Calculated properties

ordered Zn0.25Cd0.75Te (space group P-43m, #215)
functional: DFT-LDA
volume: 32 Å³/atom

shandite-type Ni3S2Sn2
functional: GGA-PBEsol
volume: 16 Å³/atom
lab value: volume = 16.19 Å³/atom (diffraction)

GaInN3Sc (space group Pm, #6)
functional: PET-OMat-S (machine-learned potential)
volume: 12 Å³/atom

GaInLi3 (space group R3m, #160)
functional: GGA-PBEsol
volume: 17 Å³/atom

Pb2CaWO6 (space group I4/m)
functional: GGA-PBE
volume: 15 Å³/atom

cubic BaO3Ti
functional: PW91
volume: 13 Å³/atom
lab value: volume = 13.61 Å³/atom (diffraction)

GeSiO4 (space group C2221)
functional: vdW-DF2
volume: 14 Å³/atom

CoFeTe2 (space group Imm2, #44)
functional: GGA-PBEsol
volume: 17 Å³/atom

Rb2AgBiBr6 (space group P4/mmm)
functional: DFT-LDA
volume: 34 Å³/atom

CaMgS2 (space group R-3m, #166)
functional: GGA-PBEsol
volume: 20 Å³/atom

ordered Sn0.25Si0.25Ge0.5 (space group P-4m2, #115)
functional: DFT-LDA
volume: 24 Å³/atom

AlAs2GaIn2Sb2 (space group Cm, #8)
functional: GGA-PBE
volume: 30 Å³/atom

Cd3Hg3SSe2Te3 (space group Cm, #8)
functional: r2SCAN+D4
volume: 31 Å³/atom

ordered Cd0.25Zn0.75O (space group P3m1, #156)
functional: MACE-MPA-0 (machine-learned potential)
volume: 13 Å³/atom

Ga3InP3Sb (space group R3m, #160)
functional: PET-OMat-S (machine-learned potential)
volume: 24 Å³/atom

InS (space group P6_3/mmc, #194)
functional: PBE+D3(BJ)
volume: 26 Å³/atom
lab value: InS (Pnnm): volume = 23.29 Å³/atom (diffraction)

Ta2CN (space group P3m1)
functional: GGA-PBEsol
volume: 13 Å³/atom

Ag (space group R-3m, #166)
functional: r2SCAN meta-GGA
volume: 17 Å³/atom
lab value: Ag (Fm-3m): volume = 17.06 Å³/atom (diffraction)

BPt2 (space group P6_3/mmc, #194)
functional: MACE-MPA-0 (machine-learned potential)
volume: 13 Å³/atom

N3NbTi2 (space group Immm, #71)
functional: MACE-MPA-0 (machine-learned potential)
volume: 10 Å³/atom

CaO12Pb2Sr3Ti2 (space group P-4, #81)
functional: GGA-PBEsol
volume: 13 Å³/atom

CoCuSn2 (space group P-3m1, #164)
functional: PET-OMat-S (machine-learned potential)
volume: 18 Å³/atom

BaO6SrTi2 (space group Fm-3m, #225)
functional: DFT-LDA
volume: 12 Å³/atom

ordered Sc0.75Al0.25N (space group R-3m, #166)
functional: GGA-PBEsol
volume: 10 Å³/atom